Calculated properties

tetragonal Cu2ZnSnS4 (I-4), -4.5% [001] uniaxial strain, lateral dimensions fixed; GLLB-SC; theoretical smallest direct gap: 1.255 eV
tetragonal MgNaAgSnS4 (I-4); PBEsol; static dielectric constant: 8.0
tetragonal Pt8NiPd (P4/m), +0.8% biaxial strain parallel to (001); r2SCAN; volume: 14.9 Å³ per atom
cubic CsRbNaAlH6 (F-43m), -0.5% biaxial strain parallel to (001); PBEsol (remark: without LO-TO splitting); highest zone-center phonon frequency: 1448 cm⁻¹
Ti2Si2TeSe (P4mm), on the lattice of Zr2Si2TeSe; PBEsol (remark: doubtful: a control may not isolate what it is meant to, or may not be quite as described); density of states within about 0.2 eV of the Fermi level: 0.247 states/eV per atom; Drude plasma energy (mean over directions): 2.411 eV; Drude plasma energy (in the basal plane): 2.924 eV; Drude plasma energy (along c): 0.586 eV; resistivity times mean free path, ρλ (mean over directions): 41.80 10⁻¹⁶ Ω m²; resistivity times mean free path, ρλ (in the basal plane): 28.51 10⁻¹⁶ Ω m²
GeS2-II, lattice fixed to that of SiS2; HSE06; theoretical smallest direct gap: 3.865 eV
monoclinic HfZrAl (Pm); r2SCAN+D3(BJ); density of states within about 0.4 eV of the Fermi level: 0.677 states/eV per atom; energy of mixing from Zr2Al and Hf2Al in the P-62m structure: 13.98 meV/atom
tetragonal BaAl2Te4 (P4/nbm); HSE06; lattice constant a: 8.627 Å; lattice constant c: 6.723 Å; density: 4.657 g/cm³; mean distance to the nearest neighbour: 2.773 Å; mean distance from Al to its 4 nearest neighbours: 2.631 Å [expt.: a = 8.516, c = 6.713 Å (diffraction)]
tetragonal CsRbCa2Sb2 (P4mm); PBEsol; volume: 40.9 Å³ per atom
monoclinic InCl2Br (Cm); r2SCAN+D3(BJ); formation energy: -1.37 eV per atom
ZnAlPSe (R3m); PET-OMat-S (machine-learned potential); volume: 22.0 Å³ per atom
monoclinic Ba8Cu3Au (C2/m); r2SCAN; mean distance from Cu to its 8 nearest neighbours: 3.392 Å; mean distance from Au to its 8 nearest neighbours: 3.401 Å
Ga8TeSe7 (P3m1), -0.75% uniaxial strain along [11-20]; PET-MAD-S 1.6+D3(BJ) (machine-learned potential); volume: 25.0 Å³ per atom
orthorhombic Ta2NbAl9 (Fmmm); PBEsol; volume: 15.6 Å³ per atom
Zn4GaAl (Pmmm); HSE06; theoretical band gap: 0.00 eV
rhombohedral Er2BiTe (R-3m), lattice fixed to that of Y2BiTe; PBEsol; mean distance to the nearest neighbour: 3.076 Å; mean distance from the Er site to its 6 nearest neighbours: 3.081 Å
Ta2Nb2Fe (I4/mmm); HSE06; net magnetic moment: 0.18 μB per atom
orthorhombic TaMoCuPt (Pmmm), lattice fixed to that of TaMoIrPt; HSE06; density of states within about 0.2 eV of the Fermi level: 0.541 states/eV per atom; mean Fermi velocity: 5.505 10⁵ m/s
cubic Rh2ZnAl (Fm-3m); HSEsol; theoretical band gap: 0.00 eV
rhombohedral Ag8SF6 (R-3), +1% biaxial strain parallel to (10-10); r2SCANh+SOC; theoretical band gap: 0.97 eV
orthorhombic LiSi2P3 (Imm2), +2.25% [001]/[100] shear strain; SevenNet-l3i5 (machine-learned potential); lowest optical phonon at the zone centre (negative if imaginary): 99.71 cm⁻¹
orthorhombic Cs2MgZnAg2Se4 (C222); LDA; formation energy: -0.81 eV per atom
MoP (P-6m2), +0.5% biaxial strain in the (0001) plane; r2SCAN; density of states within about 0.2 eV of the Fermi level: 0.389 states/eV per atom; mean Fermi velocity: 6.194 10⁵ m/s; Drude plasma energy (mean over directions): 5.438 eV; Drude plasma energy (in the basal plane): 5.153 eV; Drude plasma energy (along c): 5.966 eV; resistivity times mean free path, ρλ (mean over directions): 11.47 10⁻¹⁶ Ω m²
hexagonal HfSiC2 (P63mc); PET-MAD-S 1.6 (machine-learned potential); lowest optical phonon at the zone centre (negative if imaginary): 63.39 cm⁻¹; mean lattice thermal conductivity at 300 K: 41.76 W/(m K); lattice thermal conductivity across the c axis at 300 K: 48.31 W/(m K); lattice thermal conductivity along the c axis at 300 K: 28.64 W/(m K); mean lattice thermal conductivity at 300 K with a single isotope of each element: 43.13 W/(m K)
tetragonal Ir2PtNi (I-4m2), +1.5% biaxial strain parallel to (001); r2SCAN; density of states within about 0.2 eV of the Fermi level: 1.172 states/eV per atom; mean Fermi velocity: 3.402 10⁵ m/s; energy relative to the unstrained cell: 9.076 meV/atom; mean in-plane stress, positive in tension: 6.733 GPa
trigonal HfSnPtS6 (P3m1); rVV10; mean electron effective mass: 0.52 electron masses
tetragonal NbRh3Ga2 (P4/mmm); PET-OMat-S (machine-learned potential); shear modulus (Hill average): 88.24 GPa; Young's modulus (Hill average): 230.0 GPa; elastic constant C11: 326.7 GPa; elastic constant C12: 113.1 GPa; elastic constant C13: 146.7 GPa; elastic constant C33: 290.4 GPa
monoclinic WMoS4 (Cm); PET-OMat-S+D3(BJ) (machine-learned potential); volume: 17.6 Å³ per atom
cubic NbPt3 (Pm-3m), +1% biaxial strain parallel to (001); HSE06; theoretical band gap: 0.00 eV
monoclinic CaYZn (Cm); PBEsol (remark: doubtful: it relaxed to a cell whose proportions differ from the given one's by over 8%); volume: 27.0 Å³ per atom
ZrSn2S5Se (P3m1), +0.8% biaxial strain in the (0001) plane; HSE06+D3(BJ); volume: 22.3 Å³ per atom
rhombohedral ZrV2C2 (R-3m), lattice fixed to that of TaV2C2; PBEsol; lowest optical phonon at the zone centre (negative if imaginary): 156.0 cm⁻¹